{"formula": "V6PN2", "sg": "P312", "xc": "PET-OMAD-S (machine-learned potential)", "volume [Å³ per atom]": 11.5}
{"formula": "Ga5AlN2P4", "sg": "Cm", "case": "-2% uniaxial strain along [010]", "xc": "GGA-PBEsol", "volume [Å³ per atom]": 16.7}
{"formula": "ordered Ga0.5Al0.5Bi", "sg": "P-4m2", "case": "+1% strain applied along the [001] axis", "xc": "PET-OMat-S+D3(BJ) (machine-learned potential)", "volume [Å³ per atom]": 32.4}
{"formula": "CdZn5S5Se", "sg": "P3m1", "case": "-2% biaxial strain in the (11-20) plane", "xc": "MACE-MPA-0 (machine-learned potential)", "volume [Å³ per atom]": 21.3}
{"formula": "2H-elemental silicon", "xc": "optB86b-vdW", "volume [Å³ per atom]": 20.3, "experiment": "Si (Fd-3m): volume 20.02 Å³/atom (diffraction)"}
{"formula": "LaScO3", "sg": "P3m1", "case": "at 4.5 GPa", "xc": "PET-OMAD-S (machine-learned potential)", "remark": "doubtful: it relaxed to a cell whose proportions differ from the given one's by over 8%", "volume [Å³ per atom]": 13.2, "experiment": "LaScO3 (Pnma) at ambient pressure: volume 13.31 Å³/atom (diffraction)"}
{"formula": "GaAuTe2", "sg": "P4/nmm", "case": "+3% equibiaxial strain in (001)", "xc": "MACE-MPA-0 (machine-learned potential)", "volume [Å³ per atom]": 26.4}
{"formula": "ScAlN2", "sg": "C2/m", "case": "+0.8% biaxial strain in the (010) plane", "xc": "MACE-MPA-0+D3(BJ) (machine-learned potential)", "volume [Å³ per atom]": 10.0}
{"formula": "ordered Ba0.5Sr0.5ZrO3", "sg": "Amm2", "case": "-3% equibiaxial strain in (010)", "xc": "PET-OMat-S (machine-learned potential)", "volume [Å³ per atom]": 14.3}
{"formula": "CoCrO4 (cobaltous chromate)", "sg": "Pnma", "xc": "GGA-PBEsol", "remark": "doubtful: the cells may be in different spin or electronic states, so their differences needn't come from the stated change", "volume [Å³ per atom]": 10.3, "experiment": "CoCrO4 (Cmcm): volume 11.92 Å³/atom (diffraction)"}
{"formula": "GeSi3C3Sn", "sg": "Cm", "xc": "PET-OMat-S (machine-learned potential)", "volume [Å³ per atom]": 14.0}
{"formula": "InGaP2", "sg": "R-3m", "xc": "vdW-DF-cx", "volume [Å³ per atom]": 19.1}